Simulation summary

With LDA, we obtain for LiZnPSe₄ (space group I4̄, tetragonal) a mean electron mass of 0.89 electron masses. Calculations on GaSnO₃ (space group P3̄1m, trigonal) with HLE16 yield a hole mass (harmonic mean over directions) of 0.833 m_e. Calculations on WZ gallium(III) arsenide (under +6.75% shear between [0001] and [112̄0]) with PBEsol (remark: without LO-TO splitting) yield a top optical phonon of 265 cm⁻¹. In the lab, GaAs (P63mc) shows a highest zone-centre phonon of 267 cm⁻¹ (nanostructure, Raman scattering at room temperature). Calculations on CuC2N3 (space group Cmcm) with r²SCAN+D3(BJ) yield a mean electron mass of 0.37 electron masses. Calculations on KYO₂ (space group P6₃/mmc, hexagonal) with WC yield a theoretical band gap of 4.12 eV. With PET-OMAD-S+D3(BJ) (machine-learned potential), we obtain for Mg₃ZnO₄ (space group Pmmm, orthorhombic) (uniaxial strain ε = -2% along [010]) a volume of 9.2 Å³ per atom. Calculations on Ta2MoZn (space group P4/mmm) with PET-MAD-S 1.6 (machine-learned potential) yield a bulk modulus of 180 GPa. Calculations on Ba₂IrO₄ (space group I4/mmm, tetragonal) (under +1.2% shear between [100] and [001]) with HSE06 yield a density of states within about 0.2 eV of the Fermi level of 0.394 states/eV per atom, an energy relative to the unstrained cell of 0.304 meV/atom and a shear stress of 0.549 GPa. Calculations on BaAlAgGe₂ (space group I4̄m2, tetragonal) with PET-OMAD-S (machine-learned potential) yield a lowest optical phonon at the zone centre (negative if imaginary) of -45.36 cm⁻¹. Calculations on InGaAlN₃ (space group P3m1, trigonal) with SCAN+rVV10 (remark: doubtful) yield a hole mass (harmonic mean over directions) of 0.444 m_e. Calculations on MgZn₄Se₂Te₃ (space group R3m, rhombohedral) (uniaxial strain ε = -1% along [11̄00]) with HSE06 yield a theoretical band gap of 1.53 eV. With PBEsol, we obtain for ScGeS (space group P4/nmm, tetragonal) a lowest optical phonon at the zone centre (negative if imaginary) of 62.19 cm⁻¹. With PBEsol, we obtain for CsRb3Ni2O4 (space group Amm2) a theoretical band gap of 0.96 eV. With PBEsol, we obtain for ScRhNiIn (space group F-43m) a volume of 15.6 Å³ per atom. With PBEsol, we obtain for ZrCdCu (space group P6̄m2, hexagonal) a resistivity at 300 K of 41.0 μΩ cm. Calculations on half-Heusler lithium zinc antimonide with PBEsol+D3(BJ) yield a theoretical band gap of 0.65 eV.